In the lab, CsMnCl3 (CsMnCl3 I (rhombohedral, 9-layer), R-3m) shows a density of 3.48 g/cm³ (immersion). Within DFT-PBE, cubic perovskite cesium manganese chloride is found to have a density of 3.62 g/cm³, an energy above competing phases of 32 meV/atom and a cohesive energy of 3.30 eV/atom.
Within DFT-PBE, Heusler DyPd₂In is found to have an energy of formation of -0.82 eV per atom.
Ca2MnI6 in R-3 was studied in r²SCAN+rVV10, where its net moment equals 0.00 μB per atom.
Pd₂P₂O₇ (palladium pyrophosphate) in P3̄1m, No. 162 was studied in hybrid DFT (HSE06), where its calculated band gap equals 3.18 eV.
Within DFT-PBE, CeRh₄In₃ in P4/mmm, No. 123 is found to have a density of 10.33 g/cm³, an energy above competing phases of -15 meV/atom, a cohesive energy of 4.80 eV/atom and a states at Fermi level of 0.96 per eV per atom.
When LuRu (Pm-3m) is measured, the volume is 18.45 Å³/atom (diffraction). Within DFT (r2SCAN), LuRu in Pm-3m is found to have a volume of 18.2 Å³ per atom.
Pb₂Pd(SeO₃)₂Cl₂ in P2₁/c, No. 14 was studied in DFT (r2SCAN), where its volume equals 18.5 Å³ per atom.
Li₄Mo₃O₁₁ in C2, No. 5 was studied in DFT (r2SCAN), where its energy of formation equals -2.22 eV per atom.
Within DFT (r2SCAN), Gd2Ga9 in P-62m is found to have a bulk modulus of 69 GPa.
RbCuBr₃Cl in C2, No. 5 was studied in hybrid DFT (HSE06), where its calculated band gap equals 1.36 eV.
CoTh₂N₃ in Immm, No. 71 was studied in DFT (r2SCAN), where its density equals 11.10 g/cm³, its energy above competing phases equals -2 meV/atom, its cohesive energy equals 6.60 eV/atom and its states at Fermi level equals 0.20 per eV per atom.
LaBN₂ in R3̄c, No. 167 was studied in an optimally tuned hybrid with spin-orbit coupling, where its calculated band gap equals 3.20 eV.
Within DFT (r2SCAN), LaAg3O4 in Pm-3n is found to have a density of 7.64 g/cm³, a cohesive energy of 4.23 eV/atom and a states at Fermi level of 0.383 per eV per atom.
EuRh₅InAs₂ in P4/mmm, No. 123 was studied in DFT-PBE, where its net moment equals 0.00 μB per atom.
Within DFT (r2SCAN), ZnCl₂ (zinc chloride) in R3̄m, No. 166 is found to have a net moment of 0.00 μB per atom.
Co₂Cu in R3̄m, No. 166 was studied in DFT (r2SCAN) (remark: the magnetic order is undecided), where its largest atomic moment equals 1.93 μB, its magnetisation equals 1.26 T, its size of the spin polarisation at Fermi level equals 36 % and its lead of parallel spins over the best other order equals 0.0 meV per magnetic atom.
Ba₂ScOsO₆ in Cmcm, No. 63 was studied in DFT (r2SCAN), where its energy of formation equals -2.75 eV per atom.
Within HSEsol, Mg3CdS4 in Pm-3m is found to have a calculated band gap of 1.41 eV.
Within r²SCAN+rVV10, CsAuS₃ in C2/c, No. 15 is found to have a density of 4.86 g/cm³, an energy above competing phases of 50 meV/atom and a cohesive energy of 3.29 eV/atom.
PbSO₄ (lead sulfate) in Cmcm, No. 63 was studied in hybrid DFT (HSE06), where its calculated band gap equals 5.76 eV.
LaZn₃As₃ in P6₃/mmc, No. 194 was studied in DFT-PBE, where its density equals 5.77 g/cm³, its energy above competing phases equals -29 meV/atom and its cohesive energy equals 2.93 eV/atom.
Experimentally, NaSiBO4 (P63) has a volume of 10.25 Å³/atom (diffraction). Within DFT (r2SCAN), NaSiBO₄ in Pc, No. 7 (without spin polarization) is found to have a volume of 10.7 Å³ per atom.
Within DFT (r2SCAN), LuCoSi in Pnma, No. 62 is found to have a density of 9.24 g/cm³, an energy above competing phases of -25 meV/atom, a cohesive energy of 5.29 eV/atom and a states at Fermi level of 0.58 per eV per atom.
Within DFT-PBE, LiVCl3 in Cmcm is found to have a largest atomic moment of 2.21 μB, a magnetisation of 0.00 T and a lead of parallel spins over the best other order of -222.1 meV per magnetic atom.
Within DFT (r2SCAN), CePtSn in P6₃mc, No. 186 is found to have a calculated band gap of 0.00 eV.
As measured, ZrV2 (Fd-3m) has a density of 6.4 g/cm³. C15 ZrV₂ was studied in DFT-PBE, where its density equals 6.46 g/cm³, its energy above competing phases equals 45 meV/atom, its cohesive energy equals 5.61 eV/atom and its states at Fermi level equals 1.99 per eV per atom.
Within PBE against the same structure, 1T-MnO2 in P-3m1 (compare: structure) is found to have an energy in PBE above the lower structure in its try's report of 40 meV per atom.
Within r²SCAN+rVV10, RbAuSe in Cmcm, No. 63 is found to have a calculated least direct gap of 2.41 eV.
Within DFT (r2SCAN), SrNi₃O₆ in C2/m, No. 12 is found to have a largest atomic moment of 1.60 μB, a magnetisation of 0.00 T and a lead of parallel spins over the best other order of -8 meV per magnetic atom.
Li₂CaCrO₄ in I4̄2m, No. 121 was studied in DFT (r2SCAN), where its energy of formation equals -2.48 eV per atom.
Within DFT-PBE, Rb₂LiAsO₄ in Cmc2₁, No. 36 is found to have a calculated least direct gap of 3.69 eV.
Within r²SCAN+U, Fe2OCl4 in P-1 is found to have a largest atomic moment of 3.57 μB, a magnetisation of 0.00 T and a lead of parallel spins over the best other order of -192 meV per magnetic atom.